Simulation summary

ordered Ga₀.₄Al₀.₂In₀.₄N (#160) by r²SCAN+SOC → atomic volume 12.8 Å³ per atom
Nb₂Pb intermetallic (#139) by PET-OMat-S (machine-learned potential) → atomic volume 20.3 Å³ per atom
LuAsO4 (I41/amd), at 6 GPa by PET-OMAD-S (machine-learned potential) → atomic volume 12.3 Å³ per atom [experiment: LuAsO4 (I41/amd) at ambient pressure: volume 12.53 Å³/atom (diffraction)]
ordered In₀.₇₅Ga₀.₂₅N (#166) by HISS → atomic volume 11.4 Å³ per atom
Ga₂S₂Se (#9), biaxially strained by -1% in the (001) plane by HSE06 hybrid DFT → atomic volume 23.3 Å³ per atom
Rb₂NbCl₃F (#71) by r2SCAN meta-GGA (remark: doubtful: two programs disagree under PBEsol) → atomic volume 25.4 Å³ per atom
TlCoCl₃ (thallium cobalt chloride) (#194), biaxially strained by -0.8% in the (101̄0) plane by DFT (PBEsol) → atomic volume 22.4 Å³ per atom
YAlO₃ perovskite, under 3 GPa pressure by PET-OMat-S (machine-learned potential) → atomic volume 10.3 Å³ per atom [experiment: YAlO3 (P63/mmc) at ambient pressure: volume 12.34 Å³/atom (diffraction)]
luzonite-type In₀.₂₅Ga₀.₇₅P by SCAN → atomic volume 21.7 Å³ per atom
ScPdAu₄ intermetallic (#12) by r2SCAN meta-GGA → atomic volume 17.2 Å³ per atom
BaLaTe₂ (barium lanthanum telluride) (#166) by DFT-LDA → atomic volume 35.6 Å³ per atom
HfNi5Al4 (P4/mmm) by MACE-MPA-0 (machine-learned potential) → atomic volume 12.8 Å³ per atom
NaBaSrO₆I (#216) by MACE-MPA-0 (machine-learned potential) → atomic volume 14.5 Å³ per atom
Ti₂CuAg₃ intermetallic (#187), biaxially strained by -0.75% in the (112̄0) plane by HSE03 → atomic volume 16.1 Å³ per atom
BaScPt2Zn (I-4m2) by HSE06 hybrid DFT → atomic volume 22.5 Å³ per atom
LiIrS₂ (lithium iridium sulfide) (#166) by r²SCAN+D3(BJ) → atomic volume 15.7 Å³ per atom